Computed values

CsCl-type MgPd
functional: PET-MAD-S 1.6 (machine-learned potential)
K0: 92 GPa

trigonal selenium [P3221], +1% biaxial strain in the (0001) plane
functional: PET-MAD-S 1.6+D3(BJ) (machine-learned potential)
remark: doubtful: it relaxed to a cell whose proportions differ from the given one's by over 8%
energy difference ΔE with respect to the unstrained lattice: 0.279 meV/atom
mean biaxial stress (tension positive): 0.155 GPa

monoclinic SnSSe [C2/m], -1% uniaxial strain along [010]
functional: PBE+D3(BJ)
computed E_gap: 0.67 eV
measured: SnSSe (alloy, P-3m1): band gap = 1.59 eV (nanostructure, diffuse reflectance)

monoclinic SnGeSi2O8 [Pm]
functional: GGA-PBE
E_f: -1.90 eV per atom

tetragonal KNi2Se2 [I4/mmm], -1% biaxial strain in the (001) plane
functional: GGA-PBEsol
V/N: 19.1 A^3/atom
measured: unstrained KNi2Se2 (I4/mmm): volume = 20.49 Å³/atom (diffraction)

trigonal Ga4TeSe3 [P3m1], at 4 GPa
functional: PBE+D3(BJ)
V/N: 23.5 A^3/atom

trigonal HfTiSi2C4 [P3m1], -1.5% biaxial strain in the (0001) plane
functional: r²SCAN
computed E_gap: 1.19 eV

InVO4 [Cmmm], on the lattice of GaVO4
functional: GGA-PBE
electron effective mass m*: 0.90 mₑ

Co3Au [Pm-3m], +3% uniaxial strain along [111]
functional: optB88-vdW
magnetic moment per atom: 1.24 Bohr magnetons per atom

wurtzite cadmium selenide, +2% uniaxial strain along [0001]
functional: GGA-PBEsol
V/N: 28.2 A^3/atom
measured: unstrained CdSe (P63mc): volume = 28.05 Å³/atom (diffraction)

cubic NaBaZrBiO6 [F-43m], -0.5% biaxial strain in the (001) plane
functional: PET-OMat-S (machine-learned potential)
energy difference ΔE with respect to the unstrained lattice: 0.726 meV/atom
mean biaxial stress (tension positive): -1.565 GPa

orthorhombic Cd3MnTe4 [Pmm2]
functional: GGA-PBE
remark: doubtful: it includes the strain energy of another functional's geometry
E_f: -0.27 eV per atom